First-principles data

r²SCAN+rVV10 predicts that monoclinic MnPtSe2S2 [Cm, no. 8] (1:1 superlattice) has a magnetic moment of 0.5 μB/atom. GGA-PBEsol predicts that orthorhombic CsAg2IBrCl [Amm2, no. 38] (1:1 superlattice) has a hole mass (harmonic mean over directions) of 1.012 m_e. MACE-MPA-0 (machine-learned potential) predicts that hexagonal Pd3Cd [P63/mmc, no. 194] has a volume of 17 Å³/atom. HISS predicts that hexagonal ordered Ta0.5Nb0.5S2 [P-6m2, no. 187] (3:3 superlattice) has a calculated band gap of 0.0 eV. PET-MAD-S 1.6 (machine-learned potential) gives orthorhombic Re2S2TeSe [Imm2, no. 44] (1:1 superlattice) a shear modulus (Hill average) of 47.71 GPa, a Young's modulus (Hill average) of 120.4 GPa, a highest zone-centre vibration of the computed cell of 409.4 cm⁻¹, a Poisson's ratio (Hill average) of 0.261, a longitudinal speed of sound in a polycrystal of 4.080 km/s and a transverse speed of sound in a polycrystal of 2.319 km/s. SevenNet-l3i5 (machine-learned potential) predicts that NbNi3 [P63/mmc] has a volume of 12 Å³/atom. In experiments on NbNi3 (Pmmn), the volume is 12.44 Å³/atom (diffraction). r²SCAN predicts that Mo4Ir2PtAg [Pmm2] has a formation energy of -0.1 eV/atom. GGA-PBEsol gives cubic BaScN3 [Pm-3m, no. 221] a bulk modulus of 107 GPa. PET-OMat-S (machine-learned potential) predicts that hexagonal Pu2Ir3Rh3B4 [P6/mmm, no. 191] (2:2 superlattice) has a volume of 13 Å³/atom. GGA-PBEsol gives orthorhombic WNi2 [Cmcm, no. 63] a volume of 12 Å³/atom. mBEEF gives hexagonal EuZnSi [P63/mmc, no. 194] a density of states within about 0.4 eV of the Fermi level of 1.925 states/eV per atom, a spin polarisation near the Fermi level of 96.90 % and a largest spin moment on one atom of 6.664 μB. r²SCAN gives A15 Ti3Pt a density of states within about 0.4 eV of the Fermi level of 1.163 states/eV per atom. WC gives rhombohedral Zr3Ta3AlIr [R3, no. 146] (1:1 superlattice) a density of states within about 0.4 eV of the Fermi level of 0.738 states/eV per atom. HSE predicts that monoclinic NaCdInS3 [Cm, no. 8] has a volume of 27 Å³/atom. GGA-PBEsol gives fluorite-type tin(IV) oxide a density of states within about 0.4 eV of the Fermi level of 0.307 states/eV per atom. PET-OMat-S (machine-learned potential) gives hexagonal Cr3Ge [P63/mmc, no. 194] a formation energy of 0.0 eV/atom. vdW-DF2 predicts that monoclinic Cr2TiSe4 [C2/m, no. 12] has a magnetic moment of 1.1 μB/atom. r²SCAN gives Ta2Mo3W3 [Pmmm] (1 + 1 superlattice) a density of 15.31 g/cm³, a mean distance to the nearest neighbour of 2.746 Å, a lattice constant a of 3.192 Å, a lattice constant b of 4.516 Å, a lattice constant c of 9.039 Å and a mean distance from W to its 8 nearest neighbours of 2.762 Å. GGA-PBEsol predicts that tetragonal TiSeS [P-4m2, no. 115] (2:2 superlattice) has a volume of 20 Å³/atom. GGA-PBEsol gives YbPdSb [F-43m] a formation energy of -0.9 eV/atom. rev-vdW-DF2 predicts that Pb2Sn2TeSSe2 [Cm] (2 + 2 superlattice) has a volume of 29 Å³/atom. PET-OMAD-S (machine-learned potential) gives orthorhombic Ta5V5Cu2 [Pmmm, no. 47] (1:1 superlattice) a shear modulus (Hill average) of 37.21 GPa, a Young's modulus (Hill average) of 104.0 GPa, a Poisson's ratio (Hill average) of 0.398, a longitudinal speed of sound in a polycrystal of 4.287 km/s, a transverse speed of sound in a polycrystal of 1.764 km/s and an elastic Debye temperature of 241.6 K. HSE predicts that Cs2MnCdBr6 [P-3m1] (1 + 1 superlattice) has a formation energy of -1.6 eV/atom. r²SCAN predicts that EuZnGe [P63/mmc] has a density of states within about 0.4 eV of the Fermi level of 2.095 states/eV per atom, a spin polarisation near the Fermi level of 96.16 % and a largest spin moment on one atom of 6.486 μB.